Computed values

1. Cs18Ti4O17 (space group P-1, No. 2): r²SCAN mean atomic volume 26.0 Å³ per atom
2. VSbO5 (space group P212121): r²SCAN mean atomic volume 15.2 Å³ per atom
3. Ca2Al2O5 (space group Pbam, No. 55): r²SCAN mean atomic volume 10.9 Å³ per atom
4. Tl2Cu2SnSe4 (space group Ibam, No. 72): r²SCAN+rVV10 mean atomic volume 24.8 Å³ per atom
5. Fe4BP2 (space group I4/mcm, No. 140): r²SCAN mean atomic volume 10.9 Å³ per atom
6. CsC6 (space group R-3m, No. 166): r²SCAN+rVV10 mean atomic volume 13.4 Å³ per atom
7. rock-salt PbSe: r²SCAN+rVV10 mean atomic volume 28.9 Å³ per atom; vs observed: volume = 28.71 Å³/atom (diffraction)
8. Ce6Pd16Al7 (space group I4mm, No. 107): r²SCAN mean atomic volume 18.1 Å³ per atom
9. Er5Rh2B8 (space group P-3m1, No. 164): r²SCAN mean atomic volume 13.0 Å³ per atom
10. NaLi15O8 (space group R3m, No. 160): r²SCAN mean atomic volume 8.4 Å³ per atom
11. MoAg55Al8 (space group P4/mmm, No. 123): r²SCAN mean atomic volume 17.0 Å³ per atom
12. Li2MgSiC2 (space group I-42d, No. 122): r²SCAN mean atomic volume 9.8 Å³ per atom
13. Sc4Ru7As6 (space group Im-3m, No. 229): r²SCAN mean atomic volume 15.6 Å³ per atom
14. Pb8Tb18ZnI18 (space group P-3m1, No. 164): r²SCAN+rVV10 mean atomic volume 35.1 Å³ per atom
15. Pt2Zn (space group Pmma): r²SCAN mean atomic volume 14.6 Å³ per atom
16. MnV2O3 (space group Cmcm): r²SCAN mean atomic volume 10.0 Å³ per atom
17. K2Th3As3S2 (space group I4/mmm, No. 139): r²SCAN+rVV10 mean atomic volume 28.3 Å³ per atom
18. Cd3(OH)2Cl4 (space group R-3m, No. 166): HSE06+D3 mean atomic volume 17.9 Å³ per atom
19. CuMg8Ni15O24 (space group Cmm2): r²SCAN+U mean atomic volume 9.2 Å³ per atom
20. Sc8Zr4Ti8N19 (space group R-3m, No. 166): r²SCAN mean atomic volume 11.0 Å³ per atom
21. La3RhC4 (space group C2/m): r²SCAN+rVV10 mean atomic volume 17.6 Å³ per atom
22. Zr2O3 (space group P-4m2, No. 115): r²SCAN mean atomic volume 11.3 Å³ per atom
23. Mg4Ni3Pt9 (space group Pm-3m, No. 221): r²SCAN mean atomic volume 14.5 Å³ per atom
24. PtMoO4 (space group C2/c): r²SCAN+U mean atomic volume 16.4 Å³ per atom